Calculated properties

| Crystal | Space group | System | Method | Result | lab value |
|---|---|---|---|---|---|
| cesium niobium telluride (Cs3NbTe4) | Pnma | (021) slab | r²SCAN+rVV10 | γ_surf 0.26 J/m2 | - |
| Fe3NiPbSb12 | R-3 | no spin | r²SCAN | enthalpy of formation 0.03 eV/atom | - |
| SiAs2Se4 | P2/m | nonmagnetic calculation | rev-vdW-DF2 | enthalpy of formation -0.07 eV/atom | - |
| lithium palladium arsenide (LiPd2As) | Fm-3m | - | GGA-PBEsol | enthalpy of formation -0.52 eV/atom | - |
| wurtzite mercury sulfide | P6_3mc | - | r²SCAN+rVV10 | mass density 7.54 g/cm^3; energy relative to the most stable decomposition products 44 meV per atom; cohesive energy 2.11 eV/atom | HgS (phase not stated): density 8.1 g/cm³ (given as specific gravity), cohesive energy 398.3 kJ/mol (enthalpy of atomisation at 298 K) |
| niobium vanadium oxide (Nb6V3O11) | P-3m1 | - | r²SCAN+U | maximum local moment m_max 2.14 μB; magnetic polarization J 0.00 T; energetic preference for ferromagnetism over the lowest-lying alternative ordering -149 meV per magnetic atom | - |
| thulium gallium silicide (TmGaSi) | P-6m2 | - | r²SCAN | enthalpy of formation -0.64 eV/atom | - |
| copper nickel oxide (CuNi6O12) | I-4m2 | - | r²SCAN | maximum local moment m_max 0.46 μB; magnetic polarization J 0.06 T; spin polarization ratio at the Fermi energy (absolute value) 96 % | - |
| SnBrF | Pna2_1 | - | r²SCAN | K0 12 GPa | - |
| Cu2MgGeTe4 | I-42m | - | r²SCAN | mean atomic volume 28.4 Å3/atom | - |
| magnesium diboride (MgB2) | Cmmm | - | r²SCAN | enthalpy of formation 0.01 eV/atom | MgB2 (P6/mmm): formation enthalpy -51.5 kJ/mol, or -0.178 eV/atom (calorimetry) |
| neodymium copper oxide (NdCuO3) | Pnma | - | r²SCAN+U | K0 119 GPa | - |
| silver titanium oxide (Ag2Ti4O9) | P-3c1 | (11-20) slab | r²SCAN | γ_surf 1.03 J/m2 | - |
| cesium tantalum antimonide (Cs3TaSb8) | C2 | - | r²SCAN+rVV10 | total magnetic moment per atom 0.00 Bohr magnetons per atom | - |
| lithium scandium rhodium antimonide (LiScRhSb) | F-43m | gap: HSE06, wavelength: 365, period: 100, width: 30, height: 150 | Meep, on PBEsol with the gap of HSE06 | wire-grid polarizer extinction ratio at 365 nm 42.6 dB; optical transmission through the wire-grid polarizer (WGP) at 365 nm 61 % | - |
| Cs4ZnGa2SnTe8 | P2 | - | r²SCAN | κL along a at 300 K (BTE, r2SCAN) 0.28 W/m·K; b-axis lattice thermal conductivity at 300 K from the Boltzmann transport equation with r2SCAN 0.20 W/m·K; lattice thermal conductivity along [001] at 300 K obtained by solving the BTE with r2SCAN force constants 0.64 W/m·K; mean free path above which phonons carry half of the heat at 300 K (Boltzmann transport, r²SCAN) 3.1 nm; mean κ_lat at 300 K with no phonon–isotope scattering (r2SCAN phonon BTE) 0.35 W/m·K; 4ph scattering rate Γ_4ph normalised by the total rate for heat-carrying modes at 300 K (BTE with r2SCAN force constants) 22.9 % | - |
| W5NiIr4 intermetallic | Pmma | gap: HSE06 | r²SCAN, with independent particles | thickness needed to block 193 nm light to OD 3 37 nm; film refractive index at 193 nm 1.49; optical constant k of the film at 193 nm 2.90 | - |
| spinel ZnIn2O4 | Fd-3m | - | HSE | enthalpy of formation -1.58 eV/atom | - |
| Dy2MgTiO6 | R3m | (11-26) surface | r²SCAN | γ_surf 0.85 J/m2 | - |
| barium lanthanum silicide (Ba7LaSi16) | P-3m1 | - | r²SCAN+rVV10 | second-highest principal plasma energy divided by the highest 1; flat-surface solar absorptance 55 %; visible light transmission (VLT) at 10 nm film thickness 32 %; plasmonic FOM (−Re ε/Im ε) at 633 nm 0.00; R at 633 nm 43 %; polarization-dependent reflectance difference (633 nm) 3 points | - |
| Sc4HO2 | P-42m | (101) surface | r²SCAN+rVV10 | electron work function 2.91 eV | - |
| InMoS2 | P-3m1 | - | r²SCAN+rVV10 | total magnetic moment per atom 0.00 Bohr magnetons per atom | - |
| HBO2 | P21 | - | r²SCAN | enthalpy of formation -1.96 eV/atom | HBO2 (phase not stated): formation enthalpy -794.25 kJ/mol (298.15 K) |
| tantalum zinc aluminum germanide (Ta2Zn3Al14Ge) | P4/nmm | - | r²SCAN | K0 102 GPa | - |